orthorhombic Cu2GeSe3 (Cmc21), (010) in-plane biaxial strain of -1.5% | HSE | cell volume per atom 21.5 Å3/atom [experimental value: unstrained Cu2GeSe3 (Cc): volume 21.48 Å³/atom (293 K, diffraction)]
β-WO3 (Pbcn) | TASK (remark: doubtful) | direction-averaged hole mass mh (harmonic mean) 1.893 m₀
hexagonal Sb2O3 (P63mc), at 12 GPa | HSE | calculated minimum direct energy gap 1.391 eV | direction-averaged hole mass mh (harmonic mean) 0.779 m₀ [experimental value: Sb2O3 (orthorhombic, Pccn) at ambient pressure: optical gap 3.3 eV]
Co2ZrSi2 (I4/mmm), +3% biaxial strain in the (100) plane | v2-sregTM | density of states within about 0.2 eV of the Fermi energy 0.485 states/eV per atom
tetragonal Ni3P | AM05 | density of states within about 0.4 eV of the Fermi energy 0.650 states/eV per atom
hexagonal PdCu5 (P-62m) | MS2 | density of states within about 0.2 eV of the Fermi energy 0.350 states/eV per atom
rhombohedral Fe5Co2Pt (R3m) | EAM (force field) | frequency of the lowest Γ-point optical mode (negative values denote imaginary frequencies) 114.2 cm^-1
hexagonal Pd5AuSn3 (P63/mcm) | HSE | single-crystal elastic constant C33 212.5 GPa | single-crystal elastic constant C44 30.55 GPa | VRH Poisson's ratio 0.368 | polycrystalline longitudinal sound velocity 4.174 km s⁻¹ | polycrystalline transverse sound velocity 1.906 km s⁻¹ | θD from elastic constants 248.5 K
tetragonal Ta2Mo2AgCu3 (P4mm) | DFT-LDA | density of states within about 0.2 eV of the Fermi energy 0.823 states/eV per atom
Rb3NiO2 (P42/mnm) | TASK | calculated energy gap 0.59 eV
trigonal NdAlSi2 (P-3m1) | PBEsol+SOC | density of states within about 0.2 eV of the Fermi energy 1.469 states/eV per atom | largest on-site spin moment 2.992 μB | highest atom-resolved orbital moment mL in absolute value 2.189 μB
MgLaNi2Sb2 (P-3m1), on the lattice of MgLaNi2As2 | r²SCAN | density of states within about 0.2 eV of the Fermi energy 0.456 states/eV per atom
CaGeS2 (Fd-3m) | r²SCAN | E_onset (α = 10 μm⁻¹) 2.825 eV | optical reflectivity at a wavelength of 589 nm 29.34 % | index of refraction at 589 nm 3.364 | extinction coefficient k at 589 nm 0.000 | index of refraction at 193 nm 1.103 | extinction coefficient k at 193 nm 3.011
orthorhombic Co3Ga (Cmcm) | GGA-PBEsol | density of states within about 0.2 eV of the Fermi energy 1.064 states/eV per atom | near-EF spin polarization -56.40 % | G_VRH 74.10 GPa | aggregate Young's modulus Y (VRH) 199.0 GPa | largest on-site spin moment 1.577 μB | VRH Poisson's ratio 0.343
orthorhombic In4P2AsSb (Pmm2) | GGA-PBEsol | frequency of the lowest Γ-point optical mode (negative values denote imaginary frequencies) 41.85 cm^-1
trigonal CsGeBiCl6 (P312) | HISS | CBM effective mass 0.82 m₀
tetragonal AlMnPd6 (P4/mmm) | MACE-MPA-0 (machine-learned potential) | ΔHf -0.44 eV atom⁻¹
tetragonal Pb3SnS4 (P4/mmm), Pm-3m ordering | MACE-MPA-0 (machine-learned potential) (remark: doubtful: the cells may differ in a second way, such as a distortion that only some of them made, so their differences needn't come from the stated change) | relative energy vs. Pmn21 ordering 5.566 meV atom⁻¹
hexagonal Hf3IrHg2Al3 (P-62m), at 12 GPa | LAK | optical reflectivity at a wavelength of 589 nm 48.07 % | index of refraction at 589 nm 3.827 | extinction coefficient k at 589 nm 2.485 | index of refraction at 193 nm 1.766 | extinction coefficient k at 193 nm 2.231
orthorhombic CdMg3Se4 (Pmm2) | GGA-PBEsol | E_onset (α = 10 μm⁻¹) 3.123 eV | optical reflectivity at a wavelength of 589 nm 21.45 % | index of refraction at 589 nm 2.709 | extinction coefficient k at 589 nm 0.199 | index of refraction at 193 nm 2.267 | extinction coefficient k at 193 nm 1.657
orthorhombic FeAg3F7 (Cmmm), +3.6% [100]/[001] shear strain | r²SCAN | average nearest-neighbor distance 2.068 Å | smallest first-neighbour distance of iron 1.920 Å | longest Fe–neighbour distance in the first coordination sphere 1.951 Å
orthorhombic TiAl2 (Cmmm), +4.5% [001]/[010] shear strain | r²SCAN | average nearest-neighbor distance 2.699 Å | smallest first-neighbour distance of titanium 2.685 Å | longest Ti–neighbour distance in the first coordination sphere 2.988 Å
orthorhombic Co6Fe3Al2In (Immm), -2.25% [100] uniaxial strain | GAM | density of states within about 0.4 eV of the Fermi energy 0.558 states/eV per atom | near-EF spin polarization -32.49 % | largest on-site spin moment 2.913 μB
tetragonal Ta2Ir5RuAl4 (I4/mmm) | HISS | density of states within about 0.4 eV of the Fermi energy 0.276 states/eV per atom
triclinic MgAgInSe2S (P1), P1 site ordering, fraction of unlike pairs = 56% | HSE | mass density 4.587 g/cm^3 | average nearest-neighbor distance 2.507 Å | a 7.282 Å | cell parameter along the b axis 7.283 Å | cell parameter along the c axis 7.307 Å
L12 TiIr3 (Pm-3m), at 2 GPa | DFT-LDA | density of states within about 0.2 eV of the Fermi energy 0.654 states/eV per atom | average Fermi velocity 5.083 10⁵ m/s | G_VRH 198.5 GPa | aggregate Young's modulus Y (VRH) 501.5 GPa | single-crystal elastic constant C11 520.8 GPa | single-crystal elastic constant C12 268.7 GPa
Ag3CuSe2 (R32) | rVV10+SOC | density of states within about 0.2 eV of the Fermi energy 0.053 states/eV per atom
tetragonal Bi2FeAlO6 (P4/mmm) | MACE-MPA-0 (machine-learned potential) | single-crystal elastic constant C44 96.86 GPa | VRH Poisson's ratio 0.230 | polycrystalline longitudinal sound velocity 5.432 km s⁻¹ | polycrystalline transverse sound velocity 3.217 km s⁻¹ | θD from elastic constants 468.9 K
orthorhombic PrBr3 (Cmcm) | HSE06+D3(BJ) | calculated energy gap 3.29 eV
triclinic Na2MgZrSeS3 (P1) | PET-OMAD-S (machine-learned potential) | G_VRH 29.54 GPa | aggregate Young's modulus Y (VRH) 73.70 GPa | ω_max(Γ) of the simulation cell 318.8 cm^-1 | relative energy vs. Pm ordering -4.928 meV atom⁻¹ | VRH Poisson's ratio 0.247 | polycrystalline longitudinal sound velocity 5.081 km s⁻¹
C4H10N2O2 (Pnma), +1.6% biaxial strain in the (100) plane | rVV10 | CBM effective mass 2.29 m₀
monoclinic NbTe2 (C2/m) | GGA-PBEsol | density of states within about 0.2 eV of the Fermi energy 0.411 states/eV per atom